Relaxed structures from a DFT study of Pt on Mo's site in MoS2 (R3m)

They can include metastable forms and reference structures, such as a clean host or a free molecule. Learned potentials proposed many of the starting structures, and made any amorphous part.

A periodic cell (Mo15PtS32, charge -3, net moment 1 μB), relaxed in HSE06 with forces of up to 0.16 eV/Å left:
48
Lattice="6.3508 -3.6667 -6.1949 0 7.3333 -6.1949 6.3508 3.6667 6.1949" pbc="T T T"
S 7.933 0.989 -7.764
S 4.826 6.377 -7.76
S 6.353 3.662 -7.723
S 9.5 3.674 -7.69
S 7.948 6.39 -7.686
S 11.21 6.453 -7.466
Mo 7.925 -0.814 -6.247
Mo 3.202 1.85 -6.194
Mo 6.333 1.83 -6.198
Mo 9.48 1.833 -6.174
Mo 4.757 4.558 -6.198
Mo 7.909 4.561 -6.152
Mo 3.269 7.278 -6.247
Mo 6.335 7.296 -6.178
Mo 11.033 4.519 -6.098
Mo 9.445 7.311 -6.09
S 6.278 -1.808 -4.784
S 1.542 6.351 -4.798
S 4.754 0.943 -4.628
S 7.909 0.916 -4.648
S 3.197 3.645 -4.629
S 6.316 3.644 -4.644
S 9.453 3.609 -4.594
S 4.754 6.386 -4.65
S 7.868 6.382 -4.594
S 10.946 6.313 -4.498
S 12.635 2.038 -1.63
S 11.091 4.629 -1.575
S 9.557 7.29 -1.577
S 8.062 9.939 -1.623
S 3.181 1.844 -1.549
S 6.345 1.813 -1.512
S 9.484 1.778 -1.484
S 4.742 4.586 -1.512
S 7.923 4.577 -1.5
S 6.28 7.331 -1.479
Pt 0.547 0.339 -0.205
Mo 4.749 2.74 0
Mo 7.913 2.735 0.029
Mo 11.007 2.867 -0.019
Mo 6.322 5.487 0.028
Mo 7.999 8.106 -0.021
S 3.138 1.815 1.484
S 6.316 1.816 1.545
S 7.941 4.586 1.541
S 6.351 7.325 1.545
S 9.51 1.844 1.56
S 4.732 4.56 1.55

A periodic cell (Mo15PtS32, charge +4), relaxed in HSE06:
48
Lattice="6.3508 -3.6667 -6.1949 0 7.3333 -6.1949 6.3508 3.6667 6.1949" pbc="T T T"
Pt 6.353 3.665 -12.377
S 6.351 -1.803 -7.695
S 4.756 0.931 -7.716
S 7.946 0.931 -7.716
S 3.185 3.656 -7.717
S 6.351 3.662 -7.712
S 9.518 3.656 -7.719
S 1.624 6.409 -7.705
S 4.79 6.407 -7.734
S 7.913 6.407 -7.734
S 11.08 6.411 -7.704
Mo 4.75 -0.876 -6.175
Mo 7.955 -0.877 -6.176
Mo 3.167 1.829 -6.174
Mo 6.352 1.832 -6.172
Mo 1.62 4.566 -6.179
Mo 4.769 4.582 -6.176
Mo 7.936 4.582 -6.177
Mo 11.085 4.566 -6.181
Mo 3.234 7.317 -6.181
Mo 9.471 7.317 -6.182
S 6.352 -1.81 -4.66
S 1.622 6.412 -4.659
S 11.082 6.411 -4.66
S 4.757 0.929 -4.63
S 7.948 0.928 -4.631
S 3.183 3.661 -4.634
S 6.352 3.666 -4.636
S 9.521 3.66 -4.635
S 4.788 6.408 -4.624
S 7.916 6.408 -4.624
S 3.183 1.837 -1.521
S 6.352 1.843 -1.531
S 9.52 1.838 -1.521
S 4.77 4.58 -1.524
S 7.933 4.58 -1.523
S 6.352 7.332 -1.521
Mo 6.352 0.01 0.015
Mo 4.773 2.749 0.015
Mo 7.932 2.749 0.016
Mo 3.187 5.495 0.02
Mo 6.352 5.5 0.014
S 3.187 1.835 1.555
S 6.352 1.84 1.562
S 9.518 1.834 1.556
S 4.774 4.581 1.557
S 7.929 4.58 1.558
S 6.351 7.332 1.552

A periodic cell (Mo15PtS32, charge -4), relaxed in HSE06 with forces of up to 0.21 eV/Å left:
48
Lattice="6.3508 -3.6667 -6.1949 0 7.3333 -6.1949 6.3508 3.6667 6.1949" pbc="T T T"
S 6.287 -1.659 -7.791
S 7.923 0.977 -7.769
S 1.7 6.284 -7.779
S 4.829 6.379 -7.756
S 6.341 3.652 -7.728
S 9.467 3.657 -7.716
S 7.926 6.379 -7.712
S 11.133 6.414 -7.515
Mo 7.948 -0.792 -6.228
Mo 3.208 1.85 -6.194
Mo 6.328 1.824 -6.196
Mo 9.458 1.836 -6.179
Mo 4.757 4.553 -6.197
Mo 7.899 4.555 -6.165
Mo 3.3 7.293 -6.229
Mo 6.347 7.282 -6.18
Mo 10.981 4.519 -6.134
Mo 9.422 7.295 -6.121
S 1.578 6.336 -4.766
S 6.286 -1.785 -4.747
S 4.752 0.939 -4.625
S 7.906 0.929 -4.632
S 3.204 3.639 -4.621
S 6.316 3.641 -4.647
S 9.436 3.61 -4.602
S 4.778 6.383 -4.644
S 7.871 6.372 -4.596
S 10.949 6.318 -4.55
S 11.094 4.617 -1.573
S 9.563 7.288 -1.583
S 3.188 1.844 -1.531
S 6.346 1.814 -1.509
S 9.493 1.781 -1.487
S 4.738 4.594 -1.513
S 7.924 4.582 -1.501
S 6.283 7.354 -1.479
Pt 0.61 0.36 -0.135
Mo 4.753 2.75 0.004
Mo 7.918 2.735 0.025
Mo 11.014 2.862 -0.01
Mo 6.322 5.501 0.021
Mo 8.025 8.111 -0.016
S 3.158 1.825 1.497
S 6.325 1.816 1.542
S 9.513 1.825 1.546
S 4.731 4.577 1.543
S 7.937 4.592 1.535
S 6.332 7.355 1.521

A periodic cell (Mo15PtS32, charge +3, net moment 1 μB), relaxed in HSE06 with forces of up to 0.11 eV/Å left:
48
Lattice="6.3508 -3.6667 -6.1949 0 7.3333 -6.1949 6.3508 3.6667 6.1949" pbc="T T T"
S 6.368 -1.727 -7.788
S 1.7 6.376 -7.8
S 4.773 0.941 -7.736
S 3.198 3.666 -7.736
S 6.374 3.678 -7.737
S 9.542 3.681 -7.718
S 7.947 6.418 -7.733
S 11.12 6.433 -7.651
Mo 4.779 -0.871 -6.197
Mo 3.186 1.84 -6.198
Mo 6.371 1.849 -6.201
Mo 1.636 4.586 -6.2
Mo 4.79 4.592 -6.203
Mo 7.946 4.589 -6.185
Mo 11.094 4.585 -6.157
Mo 9.492 7.318 -6.16
S 6.36 -1.818 -4.716
S 4.778 0.941 -4.663
S 7.961 0.923 -4.665
S 3.203 3.672 -4.664
S 6.359 3.672 -4.653
S 1.62 6.423 -4.713
S 4.784 6.426 -4.66
S 9.517 3.653 -4.636
S 7.909 6.413 -4.629
S 10.955 6.338 -4.53
S 4.825 -0.916 -1.567
S 3.215 1.86 -1.565
S 1.623 4.63 -1.553
S 9.542 1.829 -1.521
S 6.381 1.852 -1.547
S 4.793 4.603 -1.54
S 7.948 4.591 -1.537
S 6.351 7.355 -1.519
Pt 0.199 0.096 -0.145
Mo 3.24 -0.007 -0.043
Mo 6.368 0.018 -0.003
Mo 1.615 2.797 -0.036
Mo 4.791 2.762 -0.013
Mo 7.956 2.76 0.004
Mo 3.203 5.508 0.005
Mo 6.371 5.515 0.005
S 3.193 1.841 1.505
S 9.545 1.845 1.547
S 6.363 1.851 1.539
S 4.79 4.584 1.54
S 7.954 4.594 1.543
S 6.372 7.349 1.547

A periodic cell (Mo15PtS32), relaxed in HSE06 with forces of up to 0.15 eV/Å left:
48
Lattice="6.3508 -3.6667 -6.1949 0 7.3333 -6.1949 6.3508 3.6667 6.1949" pbc="T T T"
S 6.353 -1.623 -7.86
S 1.755 6.319 -7.858
S 7.958 1.009 -7.771
S 4.848 6.397 -7.772
S 6.365 3.676 -7.74
S 9.542 3.699 -7.685
S 7.976 6.413 -7.688
S 11.232 6.482 -7.476
Mo 7.948 -0.813 -6.261
Mo 3.265 7.289 -6.265
Mo 6.347 1.847 -6.211
Mo 9.525 1.838 -6.186
Mo 4.774 4.579 -6.21
Mo 7.921 4.575 -6.162
Mo 11.085 4.568 -6.082
Mo 9.501 7.296 -6.071
S 6.355 -1.788 -4.763
S 1.605 6.405 -4.77
S 4.764 0.935 -4.66
S 7.934 0.935 -4.668
S 3.185 3.661 -4.668
S 6.326 3.657 -4.652
S 4.771 6.408 -4.667
S 9.474 3.617 -4.608
S 7.868 6.398 -4.605
S 10.931 6.304 -4.482
S 3.214 1.863 -1.572
S 11.096 4.609 -1.559
S 9.531 7.308 -1.55
S 6.372 1.834 -1.542
S 9.526 1.799 -1.488
S 4.768 4.598 -1.534
S 7.921 4.566 -1.519
S 6.315 7.334 -1.498
Pt 0.521 0.308 -0.231
Mo 6.355 0.008 0.002
Mo 7.929 2.732 0.024
Mo 4.784 2.756 -0.015
Mo 11.074 2.808 -0.018
Mo 6.338 5.491 0.021
Mo 9.527 5.497 -0.005
Mo 7.946 8.179 -0.018
S 3.168 1.83 1.471
S 4.755 4.567 1.548
S 7.938 4.576 1.549
S 6.333 1.833 1.551
S 9.545 1.861 1.568
S 6.381 7.32 1.565

A periodic cell (Mo15PtS32, charge +2, net moment 2 μB), relaxed in HSE06 with forces of up to 0.10 eV/Å left:
48
Lattice="6.3508 -3.6667 -6.1949 0 7.3333 -6.1949 6.3508 3.6667 6.1949" pbc="T T T"
S 6.35 -1.644 -7.825
S 4.75 0.983 -7.753
S 7.954 0.951 -7.738
S 3.185 3.668 -7.73
S 6.357 3.685 -7.733
S 4.768 6.406 -7.727
S 7.929 6.412 -7.748
S 1.541 6.414 -7.614
Mo 7.933 -0.866 -6.209
Mo 4.762 -0.84 -6.233
Mo 3.174 1.836 -6.191
Mo 6.356 1.857 -6.202
Mo 1.623 4.506 -6.152
Mo 4.773 4.583 -6.183
Mo 7.952 4.588 -6.198
Mo 3.208 7.291 -6.168
Mo 6.361 7.327 -6.192
Mo 9.514 7.309 -6.219
S 6.348 -1.732 -4.69
S 4.764 0.943 -4.662
S 7.949 0.941 -4.666
S 6.37 3.675 -4.654
S 7.961 6.415 -4.654
S 11.178 6.397 -4.722
S 3.214 3.636 -4.622
S 9.527 3.657 -4.649
S 1.69 6.321 -4.577
S 4.795 6.403 -4.632
S 9.521 1.837 -1.553
S 3.176 7.32 -1.552
S 4.749 10.043 -1.556
S 3.166 1.803 -1.525
S 6.345 1.825 -1.538
S 4.769 4.559 -1.535
S 7.939 4.571 -1.537
S 6.372 7.297 -1.52
Pt 12.514 0.268 -0.126
Mo 4.759 2.73 0.002
Mo 7.941 2.738 -0.008
Mo 3.19 5.499 -0.002
Mo 6.356 5.466 0.007
Mo 4.757 8.174 -0.006
S 3.158 1.819 1.536
S 6.358 1.827 1.537
S 9.546 1.83 1.51
S 4.762 4.558 1.542
S 7.945 4.556 1.542
S 6.349 7.289 1.548

A periodic cell (Mo15PtS32, charge -2, net moment 2 μB), relaxed in HSE06 with forces of up to 0.18 eV/Å left:
48
Lattice="6.3508 -3.6667 -6.1949 0 7.3333 -6.1949 6.3508 3.6667 6.1949" pbc="T T T"
S 6.324 -1.608 -7.83
S 7.939 1.01 -7.762
S 4.801 6.389 -7.754
S 6.336 3.675 -7.726
S 9.507 3.679 -7.69
S 7.916 6.374 -7.71
S 11.175 6.447 -7.491
Mo 4.732 -0.779 -6.218
Mo 7.947 -0.792 -6.244
Mo 3.177 1.842 -6.192
Mo 9.491 1.84 -6.177
Mo 6.328 1.854 -6.198
Mo 4.74 4.573 -6.197
Mo 7.897 4.566 -6.156
Mo 3.234 7.277 -6.24
Mo 6.33 7.305 -6.179
Mo 11.068 4.504 -6.1
Mo 9.43 7.222 -6.104
S 6.317 -1.761 -4.758
S 1.527 6.367 -4.777
S 4.738 6.397 -4.652
S 7.917 0.943 -4.649
S 4.75 0.964 -4.632
S 9.46 3.615 -4.601
S 3.17 3.65 -4.637
S 6.304 3.657 -4.644
S 7.843 6.367 -4.586
S 10.928 6.292 -4.499
S 11.089 4.652 -1.573
S 9.525 7.298 -1.565
S 8.03 9.96 -1.614
S 3.192 1.842 -1.548
S 6.363 1.813 -1.517
S 9.539 1.756 -1.472
S 4.747 4.577 -1.514
S 7.926 4.552 -1.505
S 6.285 7.301 -1.496
Pt 0.52 0.354 -0.187
Mo 4.761 2.734 0
Mo 7.935 2.718 0.027
Mo 6.331 5.468 0.027
Mo 7.945 8.116 -0.014
S 3.149 1.821 1.489
S 6.335 1.816 1.548
S 9.568 1.808 1.536
S 4.736 4.553 1.549
S 7.942 4.559 1.548
S 6.351 7.292 1.562

A periodic cell (Mo15PtS32, charge -2), relaxed in HSE06 with forces of up to 0.12 eV/Å left:
48
Lattice="6.3508 -3.6667 -6.1949 0 7.3333 -6.1949 6.3508 3.6667 6.1949" pbc="T T T"
S 6.291 -1.633 -7.826
S 7.938 0.994 -7.761
S 4.815 6.383 -7.761
S 6.357 3.675 -7.72
S 9.534 3.692 -7.677
S 7.965 6.405 -7.672
S 11.271 6.497 -7.463
Mo 7.904 -0.822 -6.251
Mo 3.199 1.848 -6.196
Mo 6.331 1.837 -6.202
Mo 9.497 1.834 -6.176
Mo 4.752 4.572 -6.199
Mo 7.92 4.573 -6.15
Mo 3.232 7.256 -6.248
Mo 6.326 7.304 -6.178
Mo 11.091 4.523 -6.081
Mo 9.47 7.338 -6.072
S 6.274 -1.814 -4.794
S 1.537 6.349 -4.796
S 7.911 0.919 -4.657
S 6.32 3.652 -4.65
S 4.754 0.947 -4.634
S 3.187 3.646 -4.637
S 9.479 3.621 -4.599
S 4.74 6.389 -4.646
S 7.874 6.391 -4.599
S 10.966 6.32 -4.48
S 3.167 1.833 -1.558
S 11.09 4.634 -1.578
S 9.544 7.294 -1.57
S 8.062 9.934 -1.631
S 6.336 1.814 -1.516
S 9.471 1.783 -1.489
S 4.741 4.572 -1.516
S 7.921 4.568 -1.503
S 6.284 7.305 -1.491
Pt 0.521 0.305 -0.223
Mo 4.739 2.733 -0.002
Mo 7.907 2.729 0.028
Mo 10.995 2.862 -0.022
Mo 6.32 5.472 0.027
Mo 7.962 8.099 -0.019
S 3.12 1.803 1.485
S 6.305 1.817 1.548
S 7.939 4.577 1.541
S 9.501 1.862 1.57
S 4.73 4.546 1.551
S 6.359 7.289 1.566

A periodic cell (Mo15PtS32, charge +1, net moment 3 μB), relaxed in HSE06 with forces of up to 0.21 eV/Å left:
48
Lattice="6.3508 -3.6667 -6.1949 0 7.3333 -6.1949 6.3508 3.6667 6.1949" pbc="T T T"
S 6.331 -1.701 -7.776
S 4.762 0.959 -7.75
S 3.214 3.645 -7.753
S 1.696 6.333 -7.785
S 4.813 6.407 -7.753
S 7.959 0.966 -7.744
S 6.375 3.679 -7.729
S 9.534 3.681 -7.724
S 7.951 6.416 -7.728
S 11.185 6.462 -7.602
Mo 7.937 -0.851 -6.219
Mo 3.185 1.839 -6.197
Mo 6.36 1.848 -6.198
Mo 9.534 1.844 -6.186
Mo 11.095 4.541 -6.158
Mo 4.783 4.584 -6.199
Mo 7.95 4.591 -6.181
Mo 3.236 7.295 -6.222
Mo 6.356 7.331 -6.191
Mo 9.473 7.341 -6.158
S 6.322 -1.774 -4.705
S 4.767 0.95 -4.65
S 7.946 0.934 -4.655
S 3.208 3.655 -4.65
S 6.359 3.671 -4.654
S 1.63 6.363 -4.702
S 4.779 6.41 -4.652
S 9.513 3.656 -4.624
S 7.918 6.412 -4.624
S 11.071 6.397 -4.62
S 3.184 1.843 -1.546
S 6.351 1.834 -1.535
S 9.51 1.836 -1.52
S 4.765 4.585 -1.532
S 7.933 4.582 -1.53
S 6.342 7.324 -1.52
Pt 0.372 0.206 -0.103
Mo 4.765 2.748 -0.004
Mo 7.926 2.754 0.008
Mo 11.067 2.831 -0.013
Mo 6.349 5.49 0.008
Mo 7.99 8.172 -0.014
S 3.166 1.827 1.51
S 6.338 1.834 1.542
S 9.521 1.859 1.542
S 4.763 4.571 1.543
S 7.942 4.586 1.541
S 6.37 7.322 1.541

A periodic cell (Mo15PtS32, charge +2), relaxed in DD-RSH-CAM with forces of up to 0.13 eV/Å left:
48
Lattice="6.3508 -3.6667 -6.1949 0 7.3333 -6.1949 6.3508 3.6667 6.1949" pbc="T T T"
S 6.369 -1.658 -7.86
S 4.755 0.94 -7.742
S 3.186 3.652 -7.738
S 6.369 3.678 -7.738
S 9.543 3.696 -7.671
S 7.962 6.411 -7.687
S 11.122 6.431 -7.558
Mo 4.784 -0.877 -6.213
Mo 3.177 1.835 -6.199
Mo 6.361 1.846 -6.21
Mo 1.63 4.589 -6.21
Mo 4.779 4.588 -6.208
Mo 7.917 4.574 -6.155
Mo 11.059 4.592 -6.056
Mo 9.488 7.286 -6.07
S 6.366 -1.834 -4.768
S 1.598 6.435 -4.764
S 4.775 0.929 -4.674
S 7.946 0.907 -4.678
S 3.191 3.674 -4.673
S 4.755 6.426 -4.671
S 9.465 3.601 -4.605
S 6.324 3.655 -4.646
S 7.853 6.401 -4.6
S 10.848 6.261 -4.407
S 1.753 -0.992 -1.675
S 4.842 -0.923 -1.579
S 3.235 1.874 -1.591
S 1.62 4.659 -1.573
S 6.397 1.846 -1.54
S 9.544 1.785 -1.485
S 4.796 4.613 -1.534
S 7.934 4.583 -1.52
S 6.311 7.378 -1.477
Pt 0.346 0.183 -0.269
Mo 3.245 -0.008 -0.081
Mo 1.616 2.808 -0.075
Mo 6.355 0.012 0.001
Mo 7.961 2.748 0.022
Mo 4.796 2.764 -0.021
Mo 3.191 5.495 0.01
Mo 6.362 5.519 0.025
S 3.184 1.837 1.472
S 6.352 1.846 1.542
S 4.782 4.575 1.546
S 9.56 1.843 1.574
S 7.954 4.59 1.554
S 6.378 7.355 1.577

A periodic cell (Mo15PtS32, charge +1, net moment 1 μB), relaxed in DD-RSH-CAM:
48
Lattice="6.3508 -3.6667 -6.1949 0 7.3333 -6.1949 6.3508 3.6667 6.1949" pbc="T T T"
S 1.819 6.306 -7.89
S 6.344 -1.704 -7.827
S 3.2 3.642 -7.738
S 6.377 3.665 -7.737
S 9.542 3.7 -7.674
S 7.96 6.413 -7.695
S 11.153 6.475 -7.53
Mo 3.18 1.834 -6.2
Mo 6.354 1.833 -6.209
Mo 9.529 1.83 -6.185
Mo 1.644 4.585 -6.216
Mo 4.793 4.58 -6.209
Mo 7.92 4.576 -6.159
Mo 11.052 4.619 -6.062
Mo 9.461 7.328 -6.082
S 6.324 -1.873 -4.786
S 4.769 0.926 -4.662
S 7.937 0.898 -4.675
S 6.333 3.645 -4.651
S 3.201 3.665 -4.676
S 1.678 6.402 -4.739
S 4.784 6.414 -4.666
S 9.465 3.611 -4.609
S 7.858 6.404 -4.599
S 10.872 6.294 -4.442
S 4.865 -0.934 -1.582
S 3.222 1.868 -1.579
S 1.611 4.639 -1.567
S 11.102 4.605 -1.56
S 6.373 1.847 -1.54
S 9.502 1.815 -1.497
S 4.783 4.617 -1.532
S 7.917 4.597 -1.519
S 6.31 7.395 -1.48
Pt 0.48 0.155 -0.241
Mo 3.278 -0.034 -0.078
Mo 1.592 2.798 -0.062
Mo 6.354 0.01 0.001
Mo 4.784 2.768 -0.017
Mo 7.928 2.762 0.021
Mo 11.069 2.803 -0.023
Mo 6.346 5.531 0.023
S 3.178 1.829 1.473
S 6.334 1.847 1.544
S 4.77 4.583 1.546
S 9.527 1.877 1.568
S 7.936 4.604 1.55
S 6.378 7.373 1.57

A periodic cell (Mo15PtS32), relaxed in DD-RSH-CAM:
48
Lattice="6.3508 -3.6667 -6.1949 0 7.3333 -6.1949 6.3508 3.6667 6.1949" pbc="T T T"
S 6.337 -1.631 -7.856
S 1.752 6.302 -7.86
S 4.755 0.964 -7.762
S 7.965 1.002 -7.767
S 3.212 3.636 -7.761
S 6.378 3.682 -7.731
S 9.543 3.701 -7.679
S 7.974 6.412 -7.684
S 11.209 6.476 -7.504
Mo 3.187 1.84 -6.202
Mo 6.356 1.848 -6.208
Mo 9.53 1.837 -6.181
Mo 4.78 4.584 -6.207
Mo 7.932 4.581 -6.153
Mo 6.351 7.33 -6.188
Mo 11.072 4.561 -6.068
Mo 9.482 7.313 -6.075
S 6.326 -1.816 -4.787
S 1.583 6.389 -4.787
S 4.772 0.946 -4.657
S 7.937 0.918 -4.671
S 3.207 3.66 -4.656
S 6.333 3.658 -4.65
S 4.758 6.412 -4.664
S 9.475 3.615 -4.596
S 7.875 6.403 -4.596
S 10.925 6.301 -4.45
S 4.842 -0.933 -1.576
S 3.211 1.86 -1.577
S 6.373 1.832 -1.531
S 9.517 1.792 -1.488
S 4.775 4.6 -1.528
S 7.929 4.58 -1.517
S 6.304 7.352 -1.483
Pt 0.472 0.268 -0.253
Mo 3.252 -0.039 -0.073
Mo 1.594 2.835 -0.071
Mo 7.937 2.748 0.022
Mo 4.775 2.754 -0.015
Mo 11.073 2.839 -0.029
Mo 6.349 5.498 0.024
Mo 7.998 8.171 -0.028
S 3.16 1.825 1.471
S 6.334 1.835 1.542
S 4.763 4.565 1.547
S 7.95 4.588 1.548
S 9.543 1.863 1.562
S 6.384 7.334 1.563

A periodic cell (Mo15PtS32, charge -1, net moment 1 μB), relaxed in DD-RSH-CAM with forces of up to 0.12 eV/Å left:
48
Lattice="6.3508 -3.6667 -6.1949 0 7.3333 -6.1949 6.3508 3.6667 6.1949" pbc="T T T"
S 6.341 -1.597 -7.863
S 4.758 0.973 -7.769
S 7.965 1.019 -7.772
S 3.209 3.638 -7.77
S 1.737 6.302 -7.846
S 6.379 3.688 -7.733
S 9.547 3.7 -7.688
S 7.989 6.416 -7.682
S 11.255 6.483 -7.483
Mo 7.949 -0.802 -6.266
Mo 3.259 7.288 -6.265
Mo 3.196 1.847 -6.203
Mo 9.525 1.848 -6.184
Mo 6.357 1.856 -6.21
Mo 4.778 4.586 -6.21
Mo 7.938 4.584 -6.159
Mo 6.358 7.333 -6.191
Mo 11.099 4.537 -6.09
Mo 9.508 7.311 -6.074
S 6.337 -1.778 -4.782
S 1.566 6.387 -4.805
S 7.938 0.939 -4.668
S 4.775 0.956 -4.652
S 3.207 3.66 -4.65
S 6.338 3.667 -4.655
S 4.765 6.411 -4.666
S 9.489 3.626 -4.602
S 7.888 6.404 -4.607
S 10.965 6.32 -4.485
S 4.845 -0.933 -1.575
S 3.21 1.86 -1.572
S 6.376 1.834 -1.532
S 9.527 1.79 -1.487
S 4.77 4.596 -1.526
S 7.938 4.575 -1.517
S 6.31 7.325 -1.499
Pt 0.52 0.334 -0.242
Mo 7.942 2.744 0.021
Mo 4.778 2.753 -0.015
Mo 11.07 2.855 -0.029
Mo 6.35 5.488 0.02
Mo 7.984 8.133 -0.028
S 3.16 1.827 1.469
S 6.339 1.835 1.541
S 4.759 4.566 1.544
S 7.956 4.584 1.544
S 9.55 1.861 1.561
S 6.387 7.313 1.558

A periodic cell (Mo15PtS32, charge -3, net moment 1 μB), relaxed in DD-RSH-CAM with forces of up to 0.17 eV/Å left:
48
Lattice="6.3508 -3.6667 -6.1949 0 7.3333 -6.1949 6.3508 3.6667 6.1949" pbc="T T T"
S 7.933 0.989 -7.762
S 4.825 6.377 -7.759
S 6.352 3.662 -7.722
S 9.499 3.673 -7.69
S 7.946 6.389 -7.686
S 11.204 6.448 -7.473
Mo 7.926 -0.815 -6.246
Mo 3.2 1.85 -6.194
Mo 6.332 1.83 -6.197
Mo 9.48 1.833 -6.173
Mo 4.756 4.558 -6.197
Mo 7.909 4.559 -6.152
Mo 3.269 7.279 -6.247
Mo 6.334 7.296 -6.178
Mo 11.03 4.52 -6.099
Mo 9.445 7.305 -6.09
S 6.28 -1.803 -4.779
S 1.544 6.35 -4.794
S 4.753 0.945 -4.628
S 7.909 0.916 -4.649
S 3.196 3.646 -4.63
S 6.316 3.644 -4.645
S 9.453 3.608 -4.594
S 4.754 6.386 -4.65
S 7.867 6.381 -4.595
S 10.948 6.313 -4.497
S 12.636 2.04 -1.632
S 11.091 4.631 -1.576
S 9.556 7.291 -1.577
S 8.062 9.939 -1.625
S 3.182 1.845 -1.548
S 6.347 1.813 -1.511
S 9.487 1.776 -1.483
S 4.742 4.586 -1.511
S 7.923 4.577 -1.5
S 6.28 7.332 -1.479
Pt 0.54 0.337 -0.202
Mo 4.75 2.74 0
Mo 7.915 2.735 0.029
Mo 11.013 2.869 -0.018
Mo 6.323 5.487 0.028
Mo 7.999 8.108 -0.02
S 3.139 1.816 1.484
S 6.317 1.816 1.545
S 4.733 4.56 1.55
S 7.941 4.586 1.541
S 6.351 7.327 1.544
S 9.513 1.843 1.559

A periodic cell (Mo15PtS32, charge +4), relaxed in DD-RSH-CAM:
48
Lattice="6.3508 -3.6667 -6.1949 0 7.3333 -6.1949 6.3508 3.6667 6.1949" pbc="T T T"
Pt 6.353 3.665 -12.377
S 6.351 -1.798 -7.695
S 4.756 0.931 -7.715
S 7.947 0.931 -7.716
S 3.185 3.655 -7.716
S 6.351 3.662 -7.712
S 9.518 3.655 -7.717
S 1.629 6.408 -7.704
S 4.792 6.407 -7.735
S 7.911 6.407 -7.735
S 11.075 6.409 -7.704
Mo 4.747 -0.877 -6.175
Mo 7.957 -0.878 -6.176
Mo 3.165 1.828 -6.174
Mo 6.352 1.832 -6.172
Mo 1.619 4.565 -6.179
Mo 4.769 4.582 -6.176
Mo 7.936 4.582 -6.177
Mo 11.087 4.565 -6.181
Mo 3.237 7.319 -6.182
Mo 9.468 7.319 -6.182
S 6.352 -1.805 -4.66
S 1.627 6.41 -4.66
S 11.077 6.41 -4.661
S 4.756 0.929 -4.631
S 7.949 0.928 -4.631
S 3.184 3.66 -4.635
S 6.352 3.666 -4.636
S 9.521 3.66 -4.636
S 4.79 6.408 -4.623
S 7.914 6.408 -4.624
S 3.184 1.838 -1.523
S 6.352 1.844 -1.532
S 9.519 1.839 -1.522
S 4.771 4.58 -1.525
S 7.933 4.58 -1.524
S 6.352 7.33 -1.522
Mo 6.352 0.013 0.015
Mo 4.773 2.748 0.015
Mo 7.932 2.748 0.016
Mo 3.189 5.494 0.02
Mo 6.352 5.5 0.014
S 3.188 1.835 1.556
S 6.352 1.841 1.563
S 9.516 1.835 1.557
S 4.775 4.58 1.558
S 7.929 4.58 1.558
S 6.351 7.33 1.553

A periodic cell (Mo15PtS32, charge -4), relaxed in DD-RSH-CAM with forces of up to 0.21 eV/Å left:
48
Lattice="6.3508 -3.6667 -6.1949 0 7.3333 -6.1949 6.3508 3.6667 6.1949" pbc="T T T"
S 6.287 -1.657 -7.793
S 7.923 0.976 -7.768
S 1.7 6.283 -7.782
S 4.828 6.38 -7.756
S 6.341 3.652 -7.728
S 9.467 3.656 -7.715
S 7.924 6.379 -7.712
S 11.13 6.412 -7.52
Mo 7.949 -0.793 -6.227
Mo 3.207 1.849 -6.194
Mo 6.328 1.824 -6.197
Mo 9.458 1.834 -6.179
Mo 4.756 4.554 -6.197
Mo 7.899 4.555 -6.165
Mo 3.299 7.293 -6.229
Mo 6.347 7.283 -6.18
Mo 10.981 4.521 -6.134
Mo 9.421 7.292 -6.121
S 1.581 6.335 -4.761
S 6.286 -1.781 -4.743
S 4.752 0.939 -4.626
S 7.906 0.928 -4.632
S 3.203 3.639 -4.622
S 6.316 3.641 -4.648
S 9.437 3.609 -4.603
S 4.778 6.383 -4.645
S 7.871 6.372 -4.596
S 10.949 6.318 -4.548
S 11.094 4.618 -1.572
S 9.562 7.288 -1.582
S 3.188 1.844 -1.531
S 6.347 1.814 -1.509
S 9.495 1.78 -1.486
S 4.739 4.594 -1.513
S 7.924 4.582 -1.501
S 6.283 7.355 -1.479
Pt 0.603 0.356 -0.133
Mo 4.753 2.749 0.004
Mo 7.919 2.735 0.025
Mo 11.018 2.862 -0.01
Mo 6.322 5.502 0.021
Mo 8.023 8.114 -0.016
S 3.159 1.826 1.497
S 6.326 1.817 1.542
S 9.515 1.824 1.546
S 4.733 4.576 1.543
S 7.937 4.592 1.535
S 6.332 7.356 1.521

A periodic cell (Mo15PtS32, charge +3, net moment 1 μB), relaxed in DD-RSH-CAM with forces of up to 0.15 eV/Å left:
48
Lattice="6.3508 -3.6667 -6.1949 0 7.3333 -6.1949 6.3508 3.6667 6.1949" pbc="T T T"
S 6.367 -1.722 -7.788
S 1.705 6.373 -7.801
S 4.772 0.941 -7.736
S 3.198 3.665 -7.736
S 6.374 3.677 -7.737
S 9.542 3.681 -7.717
S 7.945 6.418 -7.734
S 11.116 6.432 -7.649
Mo 4.776 -0.871 -6.197
Mo 3.184 1.839 -6.198
Mo 6.371 1.849 -6.201
Mo 1.635 4.584 -6.199
Mo 4.79 4.592 -6.203
Mo 7.946 4.59 -6.184
Mo 11.096 4.585 -6.156
Mo 9.49 7.32 -6.16
S 6.359 -1.813 -4.716
S 4.777 0.941 -4.664
S 7.961 0.923 -4.665
S 3.204 3.671 -4.665
S 6.359 3.672 -4.654
S 1.625 6.42 -4.714
S 4.785 6.426 -4.66
S 9.517 3.653 -4.636
S 7.908 6.413 -4.629
S 10.953 6.338 -4.531
S 4.827 -0.916 -1.568
S 3.216 1.86 -1.566
S 1.624 4.631 -1.553
S 9.54 1.83 -1.522
S 6.381 1.853 -1.548
S 4.793 4.602 -1.539
S 7.947 4.591 -1.537
S 6.351 7.353 -1.52
Pt 0.203 0.098 -0.148
Mo 3.244 -0.006 -0.043
Mo 6.368 0.02 -0.003
Mo 1.617 2.797 -0.036
Mo 4.791 2.761 -0.013
Mo 7.956 2.759 0.004
Mo 3.204 5.507 0.006
Mo 6.371 5.514 0.005
S 3.194 1.841 1.506
S 9.543 1.846 1.548
S 6.363 1.851 1.539
S 4.791 4.583 1.54
S 7.953 4.593 1.544
S 6.371 7.347 1.547
